Calculated properties

When Al2CaAs2 in R-3m is calculated with r²SCAN, the conduction-band effective mass is 0.34 m0.
We ran HSE06 on PdCoSi in F-43m (in the IrPdSi lattice) and found that its net magnetic moment μ is 0.50 μ_B/atom.
When TiAl2Si in I4/mmm (on the lattice of ZrAl2Si) is calculated with r²SCAN (remark: without LO-TO splitting), the top zone-centre optical mode is 335 1/cm.
When Cs3FBr2 in P-3m1 is calculated with SevenNet-0 (machine-learned potential), the minimum optical phonon frequency ω_min at the Γ point (imaginary modes negative) is 31.87 1/cm.
When GaPt2Mg4Ge in P-6m2 is calculated with HSE06, the electronic density of states near the Fermi level (within about 0.2 eV) is 0.141 states/eV per atom.
We ran SevenNet-0 (machine-learned potential) on Ta4C3O in Pm-3m and found that its Debye temperature from elastic wave velocities is 409.8 K.
We ran HSE06 on Al3GaIn2As6 in P31m and found that its calculated bandgap energy is 1.56 eV.
We ran HSE06 on Zn2Ni3Si in R-3m and found that its electronic density of states near the Fermi level (within about 0.2 eV) is 0.212 states/eV per atom.
When tetragonal SrC2 (+2.4% biaxial strain in (110), no Poisson relaxation) is calculated with PBEsol0, the calculated bandgap energy is 3.71 eV.
We ran GGA-PBEsol on Ga3AsSb2 in P3m1 and found that its volume per atom is 26.6 Å³ per atom.
When AlCo2Ge in P4/mmm (in the Co2AlSi lattice) is calculated with PBEsol+SOC, the net magnetic moment μ is 0.28 μ_B/atom.
We ran PET-OMAD-S (machine-learned potential) on ordered MgGeAs1.5P0.5 in C2 and found that its Voigt–Reuss–Hill shear modulus is 25.64 GPa, its modulus of elasticity (Hill average) is 66.95 GPa, its highest phonon frequency at q = 0 for the cell used in the calculation is 354.6 1/cm, its MgGeP2–MgGeAs2 mixing energy (I-42d endmembers as reference) is 1.157 meV atom⁻¹, its ν_H is 0.306 and its aggregate compressional wave velocity V_P is 4.844 km s⁻¹.
We ran r²SCAN on Cu2YLa in Amm2 and found that its calculated density is 6.332 g cm⁻³, its avg. NN distance r_NN is 2.796 Å, its cell length a is 4.557 Å, its unit-cell parameter b is 3.884 Å, its lattice parameter c is 10.52 Å and its Cu-site bond length averaged over the 9 nearest neighbours is 2.959 Å.
When ZnCdMgO3 in P3m1 (uniaxial [1-100] strain of -1.5%) is calculated with GGA-PBEsol, the volume per atom is 13.1 Å³ per atom.
When ZnHg2SnTe4 in P-4m2 is calculated with HSE06, the calculated bandgap energy is 0.47 eV.
When CuSrH3 in Cmc2_1 is calculated with GGA-PBEsol, the formation energy is -0.40 eV per atom.
We ran HSE06 on W3Ta in Immm (remark: doubtful: it includes the strain energy of another functional's geometry) and found that its formation energy is -0.10 eV per atom.
When Ni8V3Nb in Immm ((001) in-plane biaxial strain of +1%) is calculated with r2SCAN+SOC, the volume per atom is 11.9 Å³ per atom.
When TaNbO2Br4I2 in Cm (-0.8% uniaxial strain along [001]) is calculated with r2SCAN+D3(BJ), the volume per atom is 27.9 Å³ per atom.
When CuIrHf in Cmcm ((010) in-plane biaxial strain of -2.25%) is calculated with r²SCAN, the maximum first-shell Hf–neighbour separation r_max is 3.286 Å and the perpendicular strain ε_⊥ along the (010) normal is 2.757 %.
When NiTaSb in P6_3/mmc is calculated with r2SCAN+rVV10, the volume per atom is 16.0 Å³ per atom.
When GaAl2Ag3Se6 in P31m is calculated with HSE06, the volume per atom is 21.6 Å³ per atom.
When ordered Na0.5Li0.5CaAs0.5P0.5 in Pm (2/2 SL) is calculated with MN15-L, the calculated bandgap energy is 1.72 eV.
We ran HSEsol on PtCo in Pmma and found that its volume per atom is 13.7 Å³ per atom. In the lab, PtCo (P4/mmm) shows a volume of 13.34 Å³/atom (diffraction).